We ran vdW-DF-cx on the (100) face of titanium monosilicide (TiSi) in Cmmm, No. 65 (thickness t = 3.7 Å) and found that its work function Φ is 3.4 eV.
We ran r2SCAN on Cl$_{S}$ (site 5 of 7) in Mo$_2$W$_2$S$_7$Te in P3m1, No. 156 (site fraction 1/21) (remark: doubtful: it includes the strain energy of another functional's geometry) and found that its substitution energy is 1.5 eV.
When WMo2Si6 in C222 is calculated with PBEsol, the a is 4.583 Å, the b lattice parameter is 7.931 Å, the lattice constant c is 6.585 Å, the density is 7.551 g/cc, the average nearest-neighbor distance ⟨d$_{NN}$⟩ is 2.555 Å and the separation of the closest pair of atoms is 2.545 Å.
We ran MS2 on a (010)-oriented Ge3SSeTe surface in Cm, No. 8 (slab thickness = 10.0 Å) and found that its computed energy gap is 0.8 eV.
When the (010) surface of CoWP in Pnma (3.8 Å film) is calculated with PBE, the work function Φ is 4.5 eV.
We ran PBEsol on the (100) face of titanium(II) selenide (TiSe) in Pnma, No. 62 (thickness t = 6.4 Å) and found that its work function Φ is 4.7 eV.
We ran r2SCAN on the (11-20) surface of Cd2PCl in R3m (8.6 Å film) and found that its valence band maximum below the vacuum level is 5.5 eV.
We ran PET-OMAD-S (machine-learned potential) on the (11-20) face of titanium(II) sulfide (TiS) in P-6m2, No. 187 (thickness t = 8.1 Å) and found that its surface formation energy is 1.8 J/m2.
When the (11-20) Ga$_3$PAs$_2$ surface in P3m1, No. 156 (thickness t = 5.9 Å) is calculated with PET-OMat-S (machine-learned potential), the surface formation energy is 0.6 J/m2.
We ran MACE-MPA-0 (machine-learned potential) on SnSi$_3$ in P-3m1, No. 164 and found that its heat of formation is 0.1 eV atom⁻¹.
As measured, Pd (Fm-3m) has a volume of 14.71 Å³/atom (diffraction). When face-centered cubic palladium is calculated with PET-OMat-S (machine-learned potential), the average volume per atom is 15 Å³/atom.
In experiments on Mo0.25W0.75S2 (alloy, P63/mmc), the band gap is 2.27 eV (1 layer, 300 K, scanning tunnelling spectroscopy). When MoW$_3$S$_8$ in P-6m2, No. 187 is calculated with PBE, the computed max. energy gap near E$_F$ is 0.868 eV and the computed HOMO-LUMO energy gap ΔE$_{HL}$ is 0.868 eV.